Calculations on NbFe3Ni12 (No. 123) with r2SCAN yield a volume of 11.2 Å^3/atom. Calculations on Pt5SnSi (No. 123) with r2SCAN+rVV10 yield a volume of 15.8 Å^3/atom. With LDA, we obtain for Ti3RhC2 (No. 194) a volume of 11.3 Å^3/atom. With r2SCAN+D4, we obtain for C18H14O2N4 (No. 15) a volume of 9.6 Å^3/atom. Experimentally, SrSi6N8 (Imm2) has a volume of 11.64 Å³/atom (diffraction). Calculations on SrSi6N8 (No. 44) with r2SCAN+rVV10 yield a volume of 11.7 Å^3/atom. With r2SCAN+U, we obtain for Bi3V16O32 (No. 1) a volume of 11.4 Å^3/atom. Calculations on LiMo2O4 (No. 74) with r2SCAN+U yield a volume of 11.9 Å^3/atom. Measurements on LaCoAl4 (Pmma) find a volume of 18.40 Å³/atom (diffraction). With r2SCAN, we obtain for LaCoAl4 (No. 63) a volume of 18.4 Å^3/atom. With r2SCAN, we obtain for Sr2PtAgSn2 (No. 26) a volume of 25.7 Å^3/atom. With r2SCAN, we obtain for PbSnO4 (No. 82) a volume of 21.2 Å^3/atom. As measured, Bi2Te2S (R-3m) has a volume of 32.29 Å³/atom (diffraction). With rev-vdW-DF2, we obtain for tetradymite (Bi2Te2S) (No. 166) a volume of 31.8 Å^3/atom. With HSEsol, we obtain for BiSbTe (No. 62) a volume of 31.7 Å^3/atom. Calculations on Fe3Co7 (C2/m) with r2SCAN yield a volume of 11.2 Å^3/atom. In experiments on Ti4Cu2O (Fd-3m), the volume is 13.35 Å³/atom (diffraction). Calculations on η-carbide-type Ti4Cu2O with r2SCAN yield a volume of 13.2 Å^3/atom. With r2SCAN+U, we obtain for Ti2VO4 (No. 20) a volume of 11.2 Å^3/atom. With r2SCAN, we obtain for La6FeTl2 (No. 12) a volume of 31.7 Å^3/atom. With r2SCAN, we obtain for Ni4Au2Si7 (No. 115) a volume of 14.2 Å^3/atom. As measured, Ag3Hf2F14 (C2/m) has a volume of 14.76 Å³/atom (diffraction). Calculations on Ag3Hf2F14 (P-1) with r2SCAN yield a volume of 14.8 Å^3/atom. With r2SCAN, we obtain for Ta3GaN (No. 221) a volume of 15.0 Å^3/atom. With r2SCAN, we obtain for Fe6Co (No. 166) a volume of 11.5 Å^3/atom. Calculations on Cu4MnSe4 (No. 121) with r2SCAN yield a volume of 19.4 Å^3/atom. With r2SCAN+rVV10, we obtain for ordered In0.75Al0.25As (No. 215) a volume of 28.7 Å^3/atom. Calculations on Ti2TaMo2 (No. 166) with r2SCAN+rVV10 yield a volume of 16.3 Å^3/atom. With r2SCAN, we obtain for Sc3P2 (No. 62) (without spin polarization) a volume of 19.0 Å^3/atom. Calculations on CaSbO2I (P21/m) with r2SCAN+rVV10 yield a volume of 21.8 Å^3/atom. With r2SCAN, we obtain for ZnAlAsS (R3m) a volume of 21.3 Å^3/atom. With r2SCAN, we obtain for HfZrSb (No. 62) a volume of 22.3 Å^3/atom. With r2SCAN, we obtain for KIrO3 (No. 221) a volume of 11.9 Å^3/atom. Calculations on Fe3CoGa (No. 8) with r2SCAN+rVV10 yield a volume of 11.8 Å^3/atom. Calculations on Y2CuSe (No. 63) with r2SCAN+rVV10 yield a volume of 22.8 Å^3/atom. Calculations on Hf3InN (No. 221) with r2SCAN yield a volume of 17.6 Å^3/atom. Calculations on CaCo2O4 (I41/a) with r2SCAN+U yield a volume of 11.1 Å^3/atom.